We ran hybrid DFT (HSE06) on the hexagonal TiCuAl (11-20) surface (P-6m2, no. 187) (6.3 Å film) and found that its computed band gap is 0.00 eV.
When the tetragonal LaPd₄Sn₂ (001) surface (P4₂/mnm, no. 136) (10.6 Å film) is calculated with HISS, the computed band gap is 0.00 eV.
When cubic Np₄S₃O (Pm-3m, no. 221) is calculated with hybrid DFT (HSE06), the computed band gap is 0.00 eV.
When the trigonal PdNi₂InSb (11-20) surface (P3m1, no. 156) (4.2 Å film) is calculated with hybrid DFT (HSE06), the computed band gap is 0.00 eV.
When the (110) surface of Sc2HfCu (P4/mmm) (6.7 Å film) is calculated with hybrid DFT (HSE06), the computed band gap is 0.00 eV.
We ran hybrid DFT (HSE06) on a (010)-oriented slab of Hf₅TaC₆ (about 15 Å thick ({110} on the underlying cubic axes)) and found that its computed band gap is 0.00 eV.
When the monoclinic K₂PuCl₆ (001) surface (C2/m, no. 12) (12.0 Å film) is calculated with hybrid DFT (HSE06), the computed band gap is 3.11 eV.
When the tetragonal BaGeAs₂ (110) surface (I-42d, no. 122) (7.9 Å film) is calculated with DFT (r2SCAN), the computed band gap is 1.27 eV.
When the (111) surface of TiRh3 (Pm-3m) (13.2 Å film) is calculated with hybrid DFT (HSE06), the computed band gap is 0.00 eV. In the lab, bulk TiRh3 (Pm-3m) shows a band gap of 0 eV (a metal, no gap).
We ran GW (G₀W₀@r2SCAN) on monoclinic CuAgGaAlTe₄ (C2, no. 5) and found that its computed band gap is 0.89 eV.
We ran hybrid DFT (HSE06) on the monoclinic Sc₃TaNb₂C₆ (010) surface (C2/m, no. 12) (14.3 Å film) and found that its computed band gap is 0.00 eV.
We ran HISS on the trigonal CdCo₂F₆ (10-10) surface (P-31m, no. 162) (13.4 Å film) and found that its computed band gap is 5.22 eV.
When a (10-10)-oriented slab of HfNbCSn (about 8 Å thick, with Pb for the outermost Sn) is calculated with HISS, the computed band gap is 0.00 eV.
When the monoclinic BiIn₂GaS₆ (010) surface (P2₁/m, no. 11) (5.7 Å film) is calculated with hybrid DFT (HSE06), the computed band gap is 2.51 eV.
When rhombohedral disodium tungstate (R-3, no. 148) is calculated with PBE0, the computed band gap is 6.99 eV.
We ran DFT (r2SCAN) on the (110) surface of Cu7Al3 (C2/m) (10.7 Å film) and found that its computed band gap is 0.00 eV.
When tetragonal LaAg₂Zn₂ (I4/mmm, no. 139) is calculated with v2-sregTM, the computed band gap is 0.00 eV.
When tetragonal WCo₈ (I4/mmm, no. 139) is calculated with DFT (PBEsol), the computed band gap is 0.00 eV.
We ran hybrid DFT (HSE06) on the (111) surface of Fe (Fm-3m) (9.8 Å film) and found that its computed band gap is 0.00 eV. In experiments on bulk Fe (Im-3m), the band gap is 0 eV (a metal, no gap).
We ran hybrid DFT (HSE06) on orthorhombic Cu₂InSn (Pmc2₁, no. 26) and found that its computed band gap is 0.00 eV.
When the trigonal CsTiO₆I (11-20) surface (P312, no. 149) (5.2 Å film) is calculated with HISS+SOC, the computed band gap is 5.08 eV.
We ran PBEsol+DMFT on tetragonal TiMn₂Cd (P4/mmm, no. 123) and found that its computed band gap is 0.00 eV.
When rhombohedral lithium hexachloroiridate(IV) (R-3, no. 148) is calculated with rMS-RPBEl, the computed band gap is 0.00 eV.
We ran HISS on a sheet of SnZnSe2 (P63mc) (2 layers) and found that its computed band gap is 1.11 eV.
When the tetragonal W₂IrRh (100) surface (I4/mmm, no. 139) (9.7 Å film) is calculated with HSEsol, the computed band gap is 0.00 eV.
When orthorhombic InGaAl₃P₅ (Imm2, no. 44) is calculated with SCAN+rVV10, the computed band gap is 1.82 eV.
We ran r2SCAN+SOC on the orthorhombic Pd₂In (010) surface (Pnma, no. 62) (8.4 Å film) and found that its computed band gap is 0.00 eV.
When the cubic thallium hexafluorogermanate (110) surface (Fm-3m, no. 225) (12.0 Å film) is calculated with HSEsol, the computed band gap is 5.99 eV.
We ran hybrid DFT (HSE06) on the monoclinic Eu₂CN₂Cl₂ (100) surface (C2/m, no. 12) (4.7 Å film) and found that its computed band gap is 2.54 eV.
We ran hybrid DFT (HSE06) on the orthorhombic Pt₃Cu₂In (010) surface (Cmmm, no. 65) (6.0 Å film) and found that its computed band gap is 0.00 eV.
When the (010) surface of NbRh (P21/m) (11.4 Å film) is calculated with hybrid DFT (HSE06), the computed band gap is 0.00 eV. Experiment gives bulk NbRh (L1_0, P4/mmm) a band gap of 0 eV (a metal, no gap).
When the (001) surface of IrIn3 (Cmcm) (8.7 Å film) is calculated with hybrid DFT (HSE06), the computed band gap is 0.00 eV. In the lab, bulk IrIn3 (P42/mnm) shows a band gap of 0 eV (metallic, no gap).